First-principles data

When CuAu-ordered GaInP₂ [P4̄m2, No. 115] is calculated with GFN1-xTB (tight binding), the volume is 24.1 Å³/atom.
When Li₂ClF [P4/mmm, No. 123] is calculated with PET-OMAD-S (machine-learned potential), the volume is 12.7 Å³/atom.
We ran PET-OMAD-S (machine-learned potential) on Na2O [Fm-3m] and found that its volume is 14.2 Å³/atom. Experiment gives it a volume of 14.25 Å³/atom (diffraction).
We ran PBEsol+D3(BJ) on K₃OI [Pm3̄m, No. 221] (at a pressure of 2 GPa) and found that its volume is 25.5 Å³/atom. Experimentally, K3OI (Pm-3m) at ambient pressure has a volume of 29.49 Å³/atom (diffraction).
When Mg₂SrSb₂ [P3̄m1, No. 164] is calculated with DFT-PBEsol, the volume is 29.7 Å³/atom. Experimentally, Mg2SrSb2 (P-3m1) has a volume of 29.96 Å³/atom (diffraction).
When Cu₅Ca [P6/mmm, No. 191] is calculated with DFT-PBEsol, the volume is 14.5 Å³/atom.
When AlB2-type YB2 [P6/mmm] (+0.75% biaxial strain in the (10-10) plane) is calculated with DFT-r2SCAN, the volume is 12.3 Å³/atom. In experiments on unstrained YB2 (P6/mmm), the volume is 11.98 Å³/atom (diffraction).
When AlB2-type TaB₂ is calculated with DFT-r2SCAN, the volume is 9.1 Å³/atom. Measurements on TaB2 (P6/mmm) find a volume of 8.90 Å³/atom (diffraction).